crystal, symmetry, system, theory, remark, calculated E_g [eV], experiment
CuAu-I Ga0.5Al0.5As, -, -2.25% biaxial strain in the (100) plane, DD-r2SCANH, -, 1.67, -
Br6RbScSn, "P312, no. 149", -, hybrid DFT (HSE06), -, 3.68, -
D019 Co3W, -, -3% biaxial strain in the (0001) plane, hybrid DFT (HSE06), -, 0.00, -
LuScV2O8, I-4, -, mTASK, -, 3.55, -
NiAs-type ScTe, P63/mmc, -1% uniaxial strain along [1-100], hybrid DFT (HSE06), -, 0.00, -
baddeleyite-type titanium dioxide, -, -1.5% biaxial strain in the (001) plane, hybrid DFT (HSE06), -, 3.89, unstrained TiO2 (phase not stated): band gap 3.2 eV
ScMnRh2, P4/mmm, -, DFT (r2SCAN), -, 0.00, -
Os2SiTi, "Fm-3m, no. 225", -, HISS, doubtful, 1.04, -
ordered Si0.1Ge0.9, "I-4m2, no. 119", -, HISS, -, 1.17, -
LuTaN2O, Pmc21, on the lattice of LaTaN2O, DD-RSH-CAM, -, 2.66, -
CaNSb, "P21/m, no. 11", -, DFT (r2SCAN), -, 0.00, -
AlAsGa2P2, "P-3m1, no. 164", at 1.5 GPa, DFT-PBEsol, -, 0.00, -
Rb2AcYS4, P2/m, -, hybrid DFT (HSE06), -, 3.43, -
CaFe2O4-type strontium indate, -, "+2.4% uniaxial strain along [001], other dimensions held", DFT-PBEsol, -, 1.84, "unstrained SrIn2O4 (orthorhombic, Pnma): band gap 3.67 eV (powder, diffuse reflectance)"
ScTlGeBr6, P312, -, hybrid DFT (HSE06), -, 3.61, -
CuInSb2, "Cmmm, no. 65", -, hybrid DFT (HSE06), -, 0.00, -